DFT results

Compound	Space group	System	Method	Result	lab value
(01-12) InNb4Te4Se4 surface	R3m, no. 160	-	r2SCAN+rVV10	electron affinity E_ea calculated with a semilocal XC functional 4.80 eV; depth of the valence band maximum below the vacuum level in semilocal DFT 5.24 eV	-
orthorhombic tungsten dioxide	-	-	DFT-HSE06	calculated lowest direct bandgap 1.59 eV	-
(021) Ti3WC4 surface	Cmmm, no. 65	-	DFT-r2SCAN	E_surf 1.6 J m-2	-
RbKNaTlF6	P21, no. 4	-	HSEsol	volume per atom 17 Å3/atom	-
MgBe3Po2Te2	P3m1, no. 156	-	r2SCAN+rVV10	volume per atom 25 Å3/atom	-
Rb2CaHfO4	P2/c	-	DFT-r2SCAN	total magnetic moment per atom 0.0 μB per atom	-
NaGdTi16Ge14O48	R3, no. 146	-	r2SCAN+U+rVV10	crystal density 4.23 g/cc; E_compound − E_competing phases 130 meV/atom	-
Zn3Ga4Ge6N14	P3, no. 143	-	HSEsol	calculated band gap 3.5 eV	-
AcRh	Pnma, no. 62	-	DFT-r2SCAN	volume per atom 26 Å3/atom	-
LiZn2InTe4	Pmn21, no. 31	Na-on-Zn substitution (Na_Zn)	r2SCAN, against HSE06's band edges	acceptor ionization energy 0.23 eV; ionisation energy of the defect's deepest level with respect to the closer band edge 0.23 eV	-
LaMgCo4	F-43m	(100) surface	DFT-r2SCAN	E_surf 1.2 J m-2	-
(001) PrNiB surface	P4/nmm, no. 129	spin-restricted	DFT-r2SCAN	workfunction 3.1 eV	-
Cr3N4	P-6m2	(10-12) surface	DFT-r2SCAN	E_surf 1.7 J m-2	-
Ti3GaAlC2	P3m1, no. 156	-	DFT-r2SCAN	ΔE_f -0.7 eV/atom	-
LiGe10MoTe8Se4	P3m1, no. 156	-	r2SCAN+rVV10	ΔE_f -0.1 eV/atom	-
La3Sb2Te3	P63/mcm, no. 193	-	DFT-PBEsol	bulk modulus B_0 49 GPa	-
CsAc3Sb2S2	R-3m, no. 166	-	r2SCAN+rVV10	ΔE_f -1.8 eV/atom	-
MgIn2N2	P63/mmc, no. 194	-	DFT-r2SCAN	mean surface energy of the equilibrium morphology 1.31 J m-2; surface area fraction of the dominant form on the equilibrium crystal shape 52 %; particle flatness (Wulff model) 1; elongation of the crystal's equilibrium form 1.43; Wulff shape sphericity Ψ 0.93; formation energy ΔE_f for a 5 nm crystallite -0.203 eV/atom	-
CuAlP4	P42/n, no. 86	-	r2SCAN+rVV10	volume per atom 19 Å3/atom	-
Ba3TeS2	P-3m1, no. 164	-	r2SCAN+rVV10	ΔE_f -2.3 eV/atom	-
(010) LaWB4 surface	Pbam, no. 55	-	r2SCAN+rVV10	workfunction 3.5 eV	-
(2-1-13) Zr2Te3 surface	R-3, no. 148	-	DFT-r2SCAN	E_ad (intact H2, r2SCAN) -0.19 eV	-
wurtz-kesterite Ag2ZnSiS4	-	-	G0W0 with spin-orbit coupling	calculated band gap 3.1 eV	optical gap = 3.28 eV (at an unstated temperature, by diffuse reflectance spectroscopy)
(041) BaPdIn2 surface	Cmcm, no. 63	-	DFT-r2SCAN	E_surf 0.7 J m-2	-